First-principles data

HfPbO4 (P-4m2, #115)
functional: PBE
remark: doubtful
average high-frequency dielectric constant: 7.552

InAlPAs (Pmm2, #25), +1% uniaxial strain along [001], other dimensions held
functional: PBEsol
remark: doubtful
average high-frequency dielectric constant: 10.76
directionally averaged long-wavelength refractive index: 3.281

InGaAlN3 (P3m1)
functional: PBEsol
remark: doubtful
average high-frequency dielectric constant: 6.492

K4CdP2 (R-3m, #166), +1.6% uniaxial strain along [11-20]
functional: PBEsol
remark: doubtful
average high-frequency dielectric constant: 4.982
directionally averaged long-wavelength refractive index: 2.232

orthorhombic sodium metatantalate (Pnma, #62), +2% uniaxial strain along [001]
functional: PBE
average high-frequency dielectric constant: 5.295
directionally averaged long-wavelength refractive index: 2.301

spinel CdSc2S4
functional: PBEsol
remark: doubtful
average high-frequency dielectric constant: 7.657
directionally averaged long-wavelength refractive index: 2.767

SrTiO3 (strontium titanium trioxide) (P4mm, #99), at 3 GPa
functional: PBEsol
average high-frequency dielectric constant: 6.323
directionally averaged long-wavelength refractive index: 2.515
birefringence Δn (n_e − n_o): -0.002
experiment: SrTiO3 (Pm-3m) at ambient pressure: refractive index 2.3977 (at 610 nm); SrTiO3 (cubic perovskite, Pm-3m) at ambient pressure: electronic permittivity 5.1 (single crystal, ellipsometry); SrTiO3 (phase not stated) at ambient pressure: size of the birefringence 0.0024 (single crystal, fully 18O-substituted, approximate low-temperature maximum, under 1.40 kV/cm along [110], rotating analyzer)

InGa5P6 (Cm, #8)
functional: PBE
remark: doubtful
average high-frequency dielectric constant: 10.88
directionally averaged long-wavelength refractive index: 3.298

ScAl3O6 (R-3, #148)
functional: r2SCAN+D3(BJ)
average high-frequency dielectric constant: 3.318
directionally averaged long-wavelength refractive index: 1.822
birefringence Δn (n_e − n_o): -0.114

corundum-type diindium trioxide, +2% biaxial strain in the (0001) plane
functional: PBE
remark: doubtful
average high-frequency dielectric constant: 5.613
directionally averaged long-wavelength refractive index: 2.369
experiment: unstrained In2O3 (Ia-3): electronic permittivity 4.5, refractive index 2.05 (298 K, at photon energy near the band gap)

10H-SiC (P3m1), +1.2% biaxial strain in the (0001) plane
functional: r²SCAN
average high-frequency dielectric constant: 6.667
experiment: unstrained SiC (3C, F-43m): electronic permittivity 6.52

rock-salt CaO (Fm-3m)
functional: PBE
average high-frequency dielectric constant: 3.783
directionally averaged long-wavelength refractive index: 1.945
birefringence Δn (n_e − n_o): 0.000
experiment: electronic permittivity 3.28 (NaCl type), refractive index 1.837 (single crystal, at 589 nm, 298 K)